Calculated properties

[sX-LDA] RbLi2Sb (space group R-3m): computed smallest direct gap = 0.769 eV
[LDA] Sn5PbTe6 (space group P-31m) (remark: doubtful: it includes the strain energy of another functional's geometry): energy of mixing from PbTe and SnTe in the P63/mmc structure = 1.333 meV/atom
[MACE-MPA-0 (machine-learned potential)] Zr2ZnSi (space group P4/mmm): volume = 18.0 Å³/atom
[HSE06] indium monosulfide (InS) (space group Pnnm), -0.5% isotropic strain within the (100) plane: computed band gap = 2.30 eV; vs lab value: unstrained InS (orthorhombic, Pnnm): band gap = 1.9 eV
[PBEsol] K3LaY2Te6 (space group C2/m): mean distance from La to its 6 nearest neighbours = 3.187 Å, mean distance from Y to its 6 nearest neighbours = 3.080 Å
[PBEsol] BaScSi (space group P4/nmm): energy of formation = -0.52 eV/atom
[HSE06] IrAsTe (space group Pmn21), +2% biaxial strain in the (100) plane: volume = 20.9 Å³/atom
[PBEsol] IrPt2Ag (space group Pmmm): volume = 15.1 Å³/atom
[HSE06] TaNbCN (space group P-3m1), with the lattice vectors of TaMoCN: computed band gap = 0.00 eV
[PBEsol] MoNi2 (space group P6/mmm): volume = 11.9 Å³/atom
[r²SCAN+rVV10] SbAlO3 (space group R3m): volume = 11.3 Å³/atom
[r2SCAN] Hf4AuC2As (space group P-6m2): resistivity from phonons at 300 K (in the basal plane) = 28.53 μΩ cm, resistivity from phonons at 300 K (along c) = 367.8 μΩ cm, electron-phonon coupling constant λ = 0.479, electrons' mean free path at 300 K = 5.043 nm
[r2SCAN] VTiCN (space group R3m): phonon-limited resistivity at 300 K = 41.1 μΩ cm
[MACE-MPA-0 (machine-learned potential)] Ba3SrNb2O9 (space group P-3m1), ε_[11-20] = +3%, uniaxial: volume = 16.6 Å³/atom; vs lab value: unstrained Ba3SrNb2O9 (P63/mmc): volume = 16.33 Å³/atom (diffraction)
[LDA] cadmium sulfide (CdS) (space group R3m), +0.75% isotropic strain within the (0001) plane: energy relative to the unstrained cell = 0.875 meV/atom, mean in-plane stress, positive in tension = 0.767 GPa
[AM05] 2H-aluminum phosphide: volume = 20.6 Å³/atom
[HSE06] TiRh5 (space group Cmmm), under 5 GPa: lowest optical phonon at the zone centre (negative if imaginary) = 139.9 cm⁻¹
[PBEsol] In4GaAs5 (space group Imm2), ε_[100] = -2%, uniaxial: volume = 26.8 Å³/atom
[r2SCAN] L21 FeCo2Ge, ε_[110] = +1.2%, uniaxial: lowest optical phonon at the zone centre (negative if imaginary) = 206.6 cm⁻¹
[SG4] MoV4 (space group P-1): density of states within about 0.4 eV of the Fermi level = 1.330 states/eV per atom
[mBEEF] OsHBr6 (space group C2/m): mean electron mass = 2.49 m_e
[r2SCAN] Zr3Bi2 (space group R-3m): density = 8.832 g/cm³, mean distance to the nearest neighbour = 3.063 Å, lattice constant a = 6.342 Å, lattice constant c = 22.40 Å, mean distance from the Zr site to its 11 nearest neighbours = 3.157 Å
[LAK] Al3NPAs (space group Imm2), ε_[010] = -1%, uniaxial: energy relative to the unstrained cell = 0.979 meV/atom, uniaxial stress, positive in tension = -1.700 GPa
[PBEsol] pyrite-type silica (remark: without LO-TO splitting): top optical phonon = 807 cm-1; vs lab value: SiO2 (rutile (stishovite), P42/mnm): highest zone-centre phonon = 967 cm⁻¹ (Raman scattering)
[rMS-RPBEl] Ba3InO (space group Pm-3m): density of states within about 0.2 eV of the Fermi level = 0.975 states/eV per atom
[PBEsol] Mg5Li (space group P-62m): resistivity from phonons at 300 K (in the basal plane) = 6.749 μΩ cm, resistivity from phonons at 300 K (along c) = 5.437 μΩ cm, electron-phonon coupling constant λ = 0.234, electrons' mean free path at 300 K = 21.65 nm
[PET-MAD-S 1.6+D3(BJ) (machine-learned potential)] LiHg2AlSe4 (space group I-4): lowest optical phonon at the zone centre (negative if imaginary) = 27.08 cm⁻¹
[MEAM (force field)] L10 VPt, +1% isotropic strain within the (001) plane: lowest optical phonon at the zone centre (negative if imaginary) = 285.3 cm⁻¹
[HSE06] Ga3AlAs2N2 (space group P3m1): computed band gap = 0.00 eV
[PBEsol] Pb2MgSnTe4 (space group R-3m): bulk modulus = 47 GPa
[HSE06] BaPAs (space group P21/m): energy of formation = -0.83 eV/atom
[HSE06] monoclinic VBiO4: density = 7.083 g/cm³, mean distance to the nearest neighbour = 1.830 Å, lattice constant a = 5.110 Å, lattice constant c = 11.63 Å, mean distance from the V site to its 6 nearest neighbours = 2.143 Å; vs lab value: density = 6.95 g/cm³ (clinobisvanite), a = 7.258, b = 11.706, c = 5.084 Å (monoclinic scheelite, C2/c setting, on the paper's own axes)